## rhombohedral ZrNbC2 [R-3m]
GGA-PBE results
density of states N(E) averaged over approximately E_F ± 0.4 eV: 0.315 states/eV per atom

## monoclinic In5Al3P3Sb5 [Pm]
r²SCAN results
E_form: -0.28 eV/atom

## monoclinic Fe3CoPt5Ni3 [P2/m]
r²SCAN+rVV10 results
density of states N(E) averaged over approximately E_F ± 0.4 eV: 0.535 states/eV per atom
spin polarisation near the Fermi level: -44.18 %
maximum atom-resolved spin moment: 3.464 μ_B

## hexagonal ordered W0.5Mo0.5S2 [P-6m2], point defect Sb_{Mo}, on 1 of 4 sublattice sites
r²SCANh results
calculated largest E_g near the Fermi energy: 0.403 eV
calculated energy gap between occupied and unoccupied states: 0.000 eV
measured: undoped W0.5Mo0.5S2 (alloy, P63/mmc): band gap = 1.4 eV (photoluminescence at ambient conditions)